{"compound": "Ba2Ca3Ag2", "space_group": "C2/m", "system": "(110) surface, 12.6 Å film", "method": "rev-vdW-DF2", "remark": "doubtful: it includes the strain energy of another functional's geometry", "γ_surf [J m⁻²]": 0.57}
{"compound": "cesium tetrabromogallate", "space_group": "Pnma", "system": "neutral Cs-site vacancy (V(Cs)), supercell size: 24 atoms, reference: pure elements", "method": "optB88-vdW", "remark": "doubtful: it includes the strain energy of another functional's geometry", "formation energy [eV]": 5.51}
{"compound": "Fe3Ga2", "space_group": "R-3m", "method": "LDA", "magnetic moment per atom [Bohr magnetons per atom]": 1.16}
{"compound": "EuCoO3", "space_group": "Pnma", "method": "PBEsol", "lattice constant a [Å]": 5.288, "lattice constant b [Å]": 7.447, "length of lattice vector c [Å]": 5.247, "ρ [g cm⁻³]": 8.322, "mean nearest-neighbour distance [Å]": 1.986, "minimum atomic pair distance r_min [Å]": 1.904, "expt.": "a = 5.372, b = 7.479, c = 5.257 Å (295 K, powder XRD, on the paper's own axes)"}
{"compound": "silver metaborate (001)", "space_group": "C2/c", "system": "7.6 Å thick film", "method": "MACE-MPA-0 (machine-learned potential)", "γ_surf [J m⁻²]": 0.49}
{"compound": "ordered AgInS0.5TeSe0.5", "space_group": "C2", "method": "HSE06", "ρ [g cm⁻³]": 5.586, "mean nearest-neighbour distance [Å]": 2.613, "lattice constant a [Å]": 13.63, "lattice constant b [Å]": 6.374, "length of lattice vector c [Å]": 6.216, "β (conventional cell) [degrees]": 116.6}
{"compound": "C3HfMoTa2", "space_group": "R3m", "system": "Pb at the Ta position (Pb(Ta)) (site 1 of 2), 1-in-8 replacement", "method": "PBEsol", "energy of substitution [eV]": 3.34}
{"compound": "Br5Cs2ITh", "space_group": "I4mm", "system": "neutral Br-site vacancy (V(Br)) (3-fold site), supercell size: 36 atoms, reference: pure elements", "method": "LDA", "remark": "doubtful: it includes the strain energy of another functional's geometry", "formation energy [eV]": 4.09}
{"compound": "Ag3Pd5 (110)", "space_group": "Fmmm", "system": "6.8 Å thick film", "method": "PBEsol", "γ_surf [J m⁻²]": 1.43}
{"compound": "BiNiZr", "space_group": "F-43m", "method": "r²SCAN", "lattice constant a [Å]": 6.240}
{"compound": "AlCaSiZn2 (100)", "space_group": "Imm2", "system": "12.0 Å thick film", "method": "r²SCAN", "γ_surf [J m⁻²]": 1.06}
{"compound": "Al16CoRh15", "space_group": "Fm-3m", "method": "vdW-DF3-opt1", "average DOS within approximately ±0.4 eV of the Fermi level [states/eV per atom]": 0.360}
{"compound": "ordered Hf0.5Zr0.5Sb0.5As0.5", "space_group": "P-3m1", "system": "P at the As position (P(As)) (next to 6 Zr), 1-in-8 replacement", "method": "r2SCAN+SOC", "average DOS within approximately ±0.4 eV of the Fermi level [states/eV per atom]": 0.286}
{"compound": "Mo2Se8TaW", "space_group": "P-6m2", "system": "Bi at the Mo position (Bi(Mo)), 1-in-6 replacement", "method": "PBEsol", "remark": "doubtful: it includes the strain energy of another functional's geometry", "energy of substitution [eV]": 4.45}
{"compound": "Al3In4P7", "space_group": "R3m", "system": "neutral P-site vacancy (V(P)) (site 5 of 7), periodic cell with 42 atoms", "method": "HSE12s", "calculated occupied-unoccupied gap [eV]": 0.000}
{"compound": "GdPd2Si (100)", "space_group": "Pnma", "system": "11.0 Å thick film", "method": "PBEsol", "γ_surf [J m⁻²]": 1.76}
{"compound": "Al3Ca2Se6", "space_group": "C2/m", "method": "r²SCAN", "volume per atom [Å^3/atom]": 23.2}
{"compound": "AsHf2NiP (10-10)", "space_group": "P6_3/mmc", "system": "9.8 Å thick film", "method": "PBEsol", "average DOS within approximately ±0.2 eV of the Fermi level [states/eV per atom]": 0.431}
{"compound": "BaCaSr4", "space_group": "Amm2", "method": "HSE06", "volume per atom [Å^3/atom]": 56.8}
{"compound": "ordered PbS0.4Se0.2Te0.4", "space_group": "C2/m", "method": "HSE06", "lattice constant a [Å]": 14.61, "lattice constant b [Å]": 4.397, "length of lattice vector c [Å]": 10.79}
{"compound": "Zr2Si", "space_group": "P31m", "system": "Al substituting for Si (site 1 of 2), 1 in 9", "method": "r²SCAN", "average DOS within approximately ±0.4 eV of the Fermi level [states/eV per atom]": 0.807}
{"compound": "AlIrMgRh", "space_group": "F-43m", "system": "neutral Al on the Rh site (Al(Rh)), periodic cell with 32 atoms", "method": "r2SCAN+D3(BJ)", "average DOS within approximately ±0.4 eV of the Fermi level [states/eV per atom]": 0.211}
{"compound": "GeRhSc", "space_group": "P-62m", "method": "PBEsol", "heat of formation [eV per atom]": -1.04}
{"compound": "In6Se7S", "space_group": "C2/m", "system": "close pair", "method": "rVV10", "average DOS within approximately ±0.4 eV of the Fermi level [states/eV per atom]": 0.207, "E_int of the pair (< 0 for attraction) [eV]": -0.005}
{"compound": "Al8Si", "space_group": "I4/mmm", "system": "Tl at the Al position (Tl(Al)) (next to 10 Al and 2 Si), 1-in-64 replacement", "method": "r²SCAN", "average DOS within approximately ±0.4 eV of the Fermi level [states/eV per atom]": 0.379}
{"compound": "SnTe5 (100)", "space_group": "P2/m", "system": "11.0 Å thick film", "method": "r2SCAN+D3(BJ)-ATM", "average DOS within approximately ±0.2 eV of the Fermi level [states/eV per atom]": 0.558}
{"compound": "Ga6HfPt", "space_group": "R-3m", "system": "neutral native Hf interstitial (Hf(i)), periodic cell with 32 atoms", "method": "r²SCAN", "average DOS within approximately ±0.4 eV of the Fermi level [states/eV per atom]": 0.318}
{"compound": "GaNi4Y4", "space_group": "C2/m", "method": "mBEEF", "remark": "doubtful: it includes the strain energy of another functional's geometry", "heat of formation [eV per atom]": -0.53}
{"compound": "AsCa2NZn", "space_group": "P2_1/m", "method": "PBEsol", "volume per atom [Å^3/atom]": 19.1}
{"compound": "FeCu8", "space_group": "I4/mmm", "system": "(001) surface, 7.1 Å film", "method": "r²SCAN", "remark": "not the ground state", "E_vac − EF [eV]": 4.48}
{"compound": "Fe2NiSe4 (001)", "space_group": "C2/m", "system": "5.2 Å thick film", "method": "PBEsol", "mean nearest-neighbour distance [Å]": 2.205, "film thickness (nucleus to nucleus) [Å]": 4.258, "minimum atomic pair distance r_min [Å]": 2.169}
{"compound": "Ge9Si2Sn3", "space_group": "P1", "system": "neutral Ge-site vacancy (V(Ge)) (site 4 of 9), periodic cell with 28 atoms", "method": "PBEsol", "average DOS within approximately ±0.4 eV of the Fermi level [states/eV per atom]": 0.220}